DFT results

We ran SCAN on Ti3InN in Pm-3m (+1.5% uniaxial strain along [001]) and found that its theoretical electronic band gap is 0.0 eV.

When AgErTe2 in R-3m, rhombohedral is calculated with DFT (PBEsol), the theoretical electronic band gap is 0.0 eV.

When CdBeSe2 in Cm, monoclinic is calculated with HSE12s, the theoretical electronic band gap is 2.6 eV.

When IrNiCu in I4mm, tetragonal (under 10 GPa) is calculated with PBEsol+DMFT, the theoretical electronic band gap is 0.0 eV.

We ran evGW@r2SCAN on Al4PAs3 in Pmm2 (-3% uniaxial strain along [001]) and found that its theoretical electronic band gap is 2.0 eV.

When ZrTaW2Ge2 in P4mm, tetragonal (cell parameters taken from ZrTaV2Ge2) is calculated with WC, the theoretical electronic band gap is 0.0 eV.

We ran DFT (LDA) on ScInZr2B4 in Cmmm, orthorhombic and found that its theoretical electronic band gap is 0.0 eV.

We ran optB86b-vdW on Sr2Sc2O2S3 in C2/m and found that its theoretical electronic band gap is 1.9 eV.

We ran HSE06+D3(BJ) on CuC2N2S2 in P-1, triclinic (remark: not the ground state) and found that its theoretical electronic band gap is 1.9 eV. Experimentally, CuC2N2S2 (P-1) has an optical gap of 1.3 eV (give or take 0.1, at an unstated temperature, by diffuse reflectance, on a powder).

We ran DFT (r2SCAN) on ordered La2Se1.5S1.5 in Pmc21, orthorhombic and found that its theoretical electronic band gap is 1.2 eV.

When silver aluminum sulfide (AgAlS2) in R-3m, rhombohedral is calculated with hybrid DFT (HSE06), the theoretical electronic band gap is 2.7 eV. Experimentally, AgAlS2 (chalcopyrite, I-42d) has a band gap of 3.13 eV.

When ordered HgS0.6Te0.4 in I-4m2, tetragonal is calculated with r2SCANh, the theoretical electronic band gap is 0.0 eV.